DFT results

PBE+D3 run on rock-salt zirconium monocarbide (space group Fm-3m, no. 225) finished: volume per atom = 12.8 Å³/atom; vs experiment: volume 12.98 Å³/atom (298 K, diffraction)
HSE06 run on c-Zr3N4 (space group I-43d) finished: volume per atom = 10.9 Å³/atom; vs experiment: volume 10.94 Å³/atom (diffraction)
revPBE run on tetragonal Ag2 K1 S4 Sb1 (space group I-42m, no. 121) finished: lattice parameter a = 6.836 Å, c-axis length = 9.586 Å; vs experiment: a = 6.886, c = 8.438 Å (crystal structure determination)
optB88-vdW run on cubic Nb3Au intermetallic (space group Pm-3n, no. 223) finished: compressional wave velocity vp = 4.87 km s⁻¹, transverse sound velocity = 2.28 km s⁻¹, characteristic Debye temperature Θ = 282 K; vs experiment: Debye temperature 280 K (A15, calorimetric)
SCAN run on trigonal palladium ditelluride (PdTe2) (space group P-3m1, no. 164) finished: lattice parameter a = 4.047 Å, c-axis length = 5.055 Å; vs experiment: a = 4.04, c = 5.11 Å (hexagonal)
BEEF-vdW run on 1T-vanadium(IV) selenide finished: lattice parameter a = 3.423 Å, c-axis length = 6.568 Å; vs experiment: a = 3.352, c = 6.104 Å (octahedral, metal-rich sample)
revPBE run on L12 ZrRh3 finished: volume per atom = 15.7 Å³/atom; vs experiment: volume 14.68 Å³/atom (diffraction)
SCAN run on B2 YRh (space group Pm-3m, no. 221) finished: volume per atom = 19.7 Å³/atom; vs experiment: volume 19.77 Å³/atom (diffraction)
r2SCAN run on Cs2AgInCl6 double perovskite (space group Fm-3m) finished: lattice parameter a = 10.511 Å; vs experiment: a = 10.469 Å (213 K, diffraction)
rev-vdW-DF2 run on C15 TaV2 (space group Fd-3m) finished: volume per atom = 14.8 Å³/atom; vs experiment: volume 15.29 Å³/atom (diffraction)
revPBE+D3 run on tetragonal lanthanum gold germanide (LaAu2Ge2) (space group I4/mmm, no. 139) finished: ΔEf = -0.62 eV per atom
r2SCAN run on olivine cadmium orthogermanate finished: lattice parameter a = 11.186 Å, c-axis length = 5.227 Å; vs experiment: a = 11.12, b = 6.57, c = 5.19 Å (diffraction, on the paper's own axes)
HSEsol run on YAG (yttrium aluminum garnet) finished: bulk modulus B = 195 GPa; vs experiment: bulk modulus 180.3 GPa (garnet)
PBE run on high-temperature Ru2Ge3 finished: ΔEf = -0.33 eV per atom
r2SCANh run on Co3O4 (space group Fd-3m) finished: site-resolved spin magnetic moment of Co = 2.43 μB; vs experiment: ordered moment 3.4 μB (spinel, for Co, neutron diffraction)
RPBE run on rhombohedral antimony arsenide (SbAs) (space group R3m, no. 160) finished: volume per atom = 28.4 Å³/atom; vs experiment: SbAs (R-3m): volume 25.35 Å³/atom (diffraction)
PBE run on B1 magnesium sulphide finished: optical dielectric constant = 5.41; vs experiment: electronic permittivity 5.1 (rock salt)
r2SCAN run on zircon-type holmium orthophosphate finished: isotropic modulus of rigidity = 68.8 GPa, orientation-averaged Young's modulus = 180 GPa, isotropic Poisson's ratio = 0.309, second-order elastic constant C11 = 290 GPa, second-order elastic constant C12 = 33.0 GPa, second-order elastic constant C13 = 106 GPa; vs experiment: Young's modulus 170 GPa (polycrystal, 98% dense), Poisson's ratio 0.299 (polycrystal, 98% dense)
optB86b-vdW run on cubic As2 Br3 Cd4 (space group Pa-3, no. 205) finished: calculated electronic band gap = 1.00 eV
r2SCAN0 run on zinc-blende InP (space group F-43m) finished: calculated minimum vertical gap between the valence and conduction bands = 2.31 eV; vs experiment: band gap 1.35 eV (sphalerite, at Γ)
PBE+D3 run on cubic TiFe intermetallic (space group Pm-3m, no. 221) finished: isotropic modulus of rigidity = 108 GPa, orientation-averaged Young's modulus = 275 GPa, isotropic Poisson's ratio = 0.280, second-order elastic constant C11 = 415 GPa, second-order elastic constant C12 = 105 GPa, second-order elastic constant C13 = 105 GPa; vs experiment: C11 310 GPa (B2 (CsCl type), ultrasonic resonance and velocity), C12 86 GPa (B2 (CsCl type), ultrasonic resonance and velocity)
LDA run on orthorhombic tritantalum pentanitride finished: lattice parameter a = 3.852 Å, unit-cell edge length b = 10.156 Å, c-axis length = 10.173 Å; vs experiment: a = 3.893, b = 10.264, c = 10.264 Å (diffraction, on the paper's own axes)
r2SCAN0 run on monoclinic potassium antimonide (KSb) (space group P2_1/c, no. 14) finished: calculated electronic band gap = 2.00 eV; vs experiment: band gap 0.9 eV
LDA run on iseite (Mn2Mo3O8) finished: site-resolved spin magnetic moment of Mn = 3.63 μB, site-resolved spin magnetic moment of Mo = 0.03 μB; vs experiment: ordered moment 4.2 μB (for Mn, 2 K, neutron powder diffraction)
optB86b-vdW run on NaSmP2S6 (space group P21/c) finished: ΔEf = -0.99 eV per atom
PBE run on Hg2SO4 (space group P2/c) finished: ΔEf = -0.94 eV per atom; vs experiment: formation enthalpy -743.09 kJ/mol (298 K)
PBE+D3 run on hexagonal pentatitanium trisilicide (Ti5Si3) (space group P6_3/mcm, no. 193) finished: isotropic modulus of rigidity = 104 GPa, orientation-averaged Young's modulus = 254 GPa, isotropic Poisson's ratio = 0.223, second-order elastic constant C11 = 308 GPa, second-order elastic constant C12 = 122 GPa, second-order elastic constant C13 = 58.0 GPa; vs experiment: shear modulus 96 GPa (single crystal, Hill average of elastic constants measured by resonance), Young's modulus 235 GPa (polycrystal, nanoindentation at 50 mN), Poisson's ratio 0.22 (hexagonal D88 (Mn5Si3 type), single crystal, derived from measured single-crystal elastic constants), C11 285 GPa (hexagonal Ti5Si3, 298 K), C12 106 GPa (single crystal, rectangular parallelepiped resonance), C13 53 GPa
PBEsol run on ThO2 (space group Fm-3m) finished: second-order elastic constant C33 = 371 GPa, second-order elastic constant C44 = 79.0 GPa, second-order elastic constant C66 = 79.0 GPa; vs experiment: C44 79.7 GPa (fluorite, single crystal, 300 K, ultrasonic pulse-echo)
HSE06+D3 run on tetragonal dicobalt boride (Co2B) (space group I4/mcm, no. 140) finished: ΔEf = -0.07 eV per atom
CAM-B3LYP run on zinc-blende ZnSe, on the r2SCAN structure finished: calculated electronic band gap = 4.89 eV; vs experiment: band gap 2.67 eV (cubic, 300 K)
HSE06 run on cubic europium osmium antimonide (EuOs4Sb12) (space group Im-3, no. 204) (remark: in its own antiferromagnetic order) finished: net magnetization = 0.00 μ_B/atom; vs experiment: saturation moment per atom 0.3529 μB (1.8 K, magnetisation)
r2SCAN+rVV10 run on zircon gadolinium orthovanadate finished: isotropic modulus of rigidity = 48.6 GPa, orientation-averaged Young's modulus = 131 GPa, isotropic Poisson's ratio = 0.344, second-order elastic constant C11 = 253 GPa, second-order elastic constant C12 = 48.4 GPa, second-order elastic constant C13 = 87.7 GPa